First-principles data

crystal; space group; system; functional; remark; result; experimental value
Sr2HfTiO6; Pmm2, #25; (100)-plane biaxial strain: +3%, cell clamped out of plane; PET-OMat-S (machine-learned potential); -; "strain-induced change in total energy 20.80 meV/atom; ⟨σ∥⟩ (tension positive) 7.423 GPa"; -
zinc-blende Si0.5Ge0.5; F-43m, #216; -; DFT (r2SCAN); -; V/N 21 A^3/atom; -
CuGaSiO4; Cc; +0.5% biaxial strain in the (001) plane; r2SCAN+D4; -; "strain-induced change in total energy 0.346 meV/atom; ⟨σ∥⟩ (tension positive) 0.965 GPa"; -
Ti3GaN4; Pm-3m, #221; -; DFT (PBE); -; lowest optical-branch frequency at the BZ center (negative for an imaginary mode) 162.5 1/cm; -
SrSnTi2Se6; P4/mmm, #123; -; DFT (PBE); doubtful; near-Fermi-level density of states (DOS, window half-width ≈ 0.2 eV) 0.372 states/eV per atom; -
KTi2CP; P4mm, #99; -; DFT (PBE); doubtful: it includes the strain energy of another functional's geometry; enthalpy of formation -0.5 eV atom⁻¹; -
Sn3SSeTe; P3m1, #156; -; DFT (LDA); -; "elastic tensor component C44 56.35 GPa; Poisson's ratio (Hill) 0.263; longitudinal sound velocity vl (polycrystalline) 4.129 km s⁻¹; transverse elastic wave velocity in the polycrystal 2.340 km s⁻¹; Debye temperature from elastic wave velocities 259.4 K"; -
wurtzite indium(III) antimonide; P6_3mc, #186; uniaxially strained by +2.4% along [1-100]; DFT (PBE); without LO-TO splitting; highest-frequency Γ mode without LO–TO splitting 165 1/cm; unstrained InSb (zinc blende, F-43m): highest zone-centre phonon 180 cm⁻¹ (Raman spectroscopy)
VW2NbC4; Pmm2, #25; external pressure of 5 GPa; revPBE; -; calculated Eg 0.0 eV; -
ordered Sn0.25Si0.75O2; Cmmm, #65; Cmmm-type ordering; DFT (PBEsol); -; calculated Eg 3.3 eV; -
MgMn5S3Se3; P3m1; -; revPBE; -; "directionally averaged hole effective mass (harmonic mean) 0.456 m0; maximum atom-resolved spin moment 4.639 μB"; -
In2AlP3; P3m1, #156; fixed In2AlAs3 cell; DFT (r2SCAN); -; "GH 36.40 GPa; aggregate Young's modulus Y (VRH) 86.26 GPa; elastic tensor component C11 98.68 GPa; elastic tensor component C12 22.03 GPa; elastic tensor component C13 15.28 GPa"; -
Al4P2AsSb; Cm, #8; uniaxially strained by +1.5% along [010]; PBE+D3; -; directionally averaged hole effective mass (harmonic mean) 0.254 m0; -
niobium(IV) carbide; P-6m2, #187; -; PBE+rVV10L; -; enthalpy of formation -0.2 eV atom⁻¹; NbC (cubic face-centered, Fm-3m): formation enthalpy -33.7 kcal/mol, or -0.731 eV/atom
dicobalt germanide; Pnma, #62; -; DFT (PBEsol); -; "near-Fermi-level density of states (DOS, window half-width ≈ 0.4 eV) 1.049 states/eV per atom; spin polarization around the Fermi energy -37.13 %; maximum atom-resolved spin moment 0.851 μB"; -
MnCdCl4; -; sheet; DFT (PBE); -; maximum atom-resolved spin moment 4.324 μB; -
Y2Sc5AlN8; P4/mmm, #123; -; PET-MAD-S 1.6 (machine-learned potential); -; enthalpy of formation -1.9 eV atom⁻¹; -
CdZn5O6; P3m1, #156; +1% isotropic strain within the (0001) plane; DFT (PBE); doubtful: the gap is so narrow that the bands may be inverted; directionally averaged hole effective mass (harmonic mean) 0.317 m0; -
zinc tin nitride; P3m1, #156; -; revPBE+D3(BJ); -; V/N 14 A^3/atom; -
Sc2GaAl2Sb5; Cm, #8; -; DFT (PBEsol); -; "cell length a 7.570 angstrom; lattice constant b 23.04 angstrom; unit cell dimension c 4.380 angstrom; calculated density 4.383 g/cm³; average nearest-neighbor distance 2.693 angstrom"; -
antifluorite dilithium telluride; Fm-3m, #225; -; DFT (r2SCAN); -; conduction-band effective mass 0.35 m0; -
1T-platinum(IV) selenide; -; -4.5% isotropic strain within the (0001) plane; PBE+D3(BJ); -; strain along the (0001) plane normal 7.692 %; -
CoPt2NiGe4; Pm, #6; uniaxially strained by -0.8% along [100]; DFT (PBEsol); -; "near-Fermi-level density of states (DOS, window half-width ≈ 0.2 eV) 0.368 states/eV per atom; strain-induced change in total energy 0.435 meV/atom; σ_uniaxial (tensile > 0) -1.185 GPa"; -
ordered HgBr0.5I0.5; I4mm, #107; -; DFT (r2SCAN); -; V/N 35 A^3/atom; -
WGeSiO6; P2, #3; +0.8% isotropic strain within the (010) plane; rev-vdW-DF2; -; V/N 17 A^3/atom; -
VNiZn; Imm2, #44; -; PET-OMat-S (machine-learned potential); -; bulk elastic modulus 161 GPa; -
InGa2N2As; Cm, #8; -; DFT (r2SCAN); -; near-Fermi-level density of states (DOS, window half-width ≈ 0.2 eV) 0.032 states/eV per atom; -
Hf3Zr3Al6C10; P3m1, #156; (11-20)-plane biaxial strain: +4.5%, cell clamped out of plane; PET-OMAD-S (machine-learned potential); -; "strain-induced change in total energy 62.90 meV/atom; ⟨σ∥⟩ (tension positive) 17.05 GPa"; -
HfMoS4; -; 2D form; optB86b-vdW; doubtful; maximum atom-resolved spin moment 0.000 μB; -
zinc germanium dinitride; Ima2, #46; -; PET-OMat-S (machine-learned potential); -; lowest optical-branch frequency at the BZ center (negative for an imaginary mode) -168.0 1/cm; -
ordered Sn0.375Si0.625; C2/c, #15; uniaxially strained by -3.6% along [100]; PET-OMat-S (machine-learned potential); -; V/N 25 A^3/atom; -
YSc2AlN4; C2/m, #12; (100)-plane biaxial strain: +2%, cell clamped out of plane; DFT (PBE); -; "average nearest-neighbor distance 2.222 angstrom; distance from yttrium to the closest atom in its first coordination shell 2.362 angstrom; largest Y–ligand distance in the first coordination shell 2.384 angstrom"; -